First-principles data

Mn6BSi2 (space group P-62m) (no spin) was studied in rMS-RPBEl, where its volume per atom equals 10.2 A^3/atom. Within DFT-r2SCAN, Rb2I3BrF2 (space group Amm2, orthorhombic) (ordered Amm2 structure with 0% unlike-atom pairs) is found to have a volume per atom of 34.4 A^3/atom. Within DFT-r2SCAN, delafossite CuGaO2 (space group R-3m) is found to have a volume per atom of 11.0 A^3/atom. Experimentally, it has a volume of 11.32 Å³/atom (diffraction). thiourea phase I (thiocarbamide) (1 GPa) was studied in rVV10, where its volume per atom equals 10.0 A^3/atom. Within DFT-PBEsol, Ti2RuNiAs2 (space group I-42d, tetragonal) is found to have a volume per atom of 15.6 A^3/atom. Within SevenNet-l3i5 (machine-learned potential), ScRhSnAl4 (space group P4/mmm, tetragonal) (+0.5% (100) biaxial strain) is found to have a volume per atom of 18.3 A^3/atom. Within DFT-r2SCAN, Pt3CuNiAl3 (space group I4mm) (-1% biaxial strain in the (100) plane) is found to have a volume per atom of 13.8 A^3/atom. K3ScF6 (space group I4/m) was studied in DFT-PBEsol, where its volume per atom equals 17.2 A^3/atom. C3Si (space group Pmma, orthorhombic) (+3% (001) biaxial strain) was studied in Tersoff (force field) (remark: doubtful: it relaxed to a cell whose proportions differ from the given one's by over 8%), where its volume per atom equals 9.1 A^3/atom. Mo3NbAl2N2 (space group P3m1) was studied in DFT-PBEsol, where its volume per atom equals 12.9 A^3/atom. 1T-HfTe2 (space group P-3m1) (-3.6% biaxial strain in the (0001) plane) was studied in rev-vdW-DF2, where its volume per atom equals 28.5 A^3/atom. PbCd2ZnSe4 (space group Cm, monoclinic) (+0.8% (010) biaxial strain) was studied in MACE-MPA-0 (machine-learned potential), where its volume per atom equals 30.6 A^3/atom. Within PET-MAD-S 1.6 (machine-learned potential), Li3BiSe4 (space group I4/mmm, tetragonal) is found to have a volume per atom of 21.9 A^3/atom. Within DFT (LDA), POF (space group P21, monoclinic) (+3.6% axial strain in the [001] direction) is found to have a volume per atom of 15.0 A^3/atom. Within DFT-PBEsol, PdNiInSn (space group P4mm, tetragonal) (-3.6% axial strain in the [001] direction) is found to have a volume per atom of 17.1 A^3/atom. Within B3LYP, Sn2ZrO4 (space group P42/mbc) is found to have a volume per atom of 18.3 A^3/atom. spinel CdIn2O4 (space group Fd-3m) (at 4 GPa) was studied in DFT-HSE06, where its volume per atom equals 13.6 A^3/atom. In experiments on CdIn2O4 (Fd-3m) at ambient pressure, the volume is 13.75 Å³/atom (diffraction). BT2 (BaTi2O5) (space group Pnma, orthorhombic) (+0.8% axial strain in the [010] direction) was studied in DFT-PBEsol, where its volume per atom equals 13.5 A^3/atom. In the lab, unstrained BaTi2O5 (C2) shows a volume of 12.70 Å³/atom (293 K, diffraction). BeCaO2 (space group I-42d, tetragonal) was studied in vdW-DF3-opt1, where its volume per atom equals 10.0 A^3/atom. Within DFT-HSE06, Ti2WAl2 (space group C2/m, monoclinic) (15 GPa) is found to have a volume per atom of 14.6 A^3/atom. Y2Cr2B3 (space group C2/m, monoclinic) was studied in DFT-r2SCAN, where its volume per atom equals 15.3 A^3/atom. La4RhAg3 (space group Pmm2, orthorhombic) (-1.5% (100) biaxial strain) was studied in PET-OMat-S (machine-learned potential), where its volume per atom equals 27.6 A^3/atom. W3MoSi8 (space group Cmmm, orthorhombic) (+3.6% (010) biaxial strain) was studied in DFT-r2SCAN, where its volume per atom equals 14.3 A^3/atom. C26H8F4N4S2 (space group P21/c) (at 1 GPa) was studied in r2SCAN+D3(BJ), where its volume per atom equals 10.8 A^3/atom. In the lab, C26H8F4N4S2 (P21/c) at ambient pressure shows a volume of 12.05 Å³/atom (298 K, diffraction).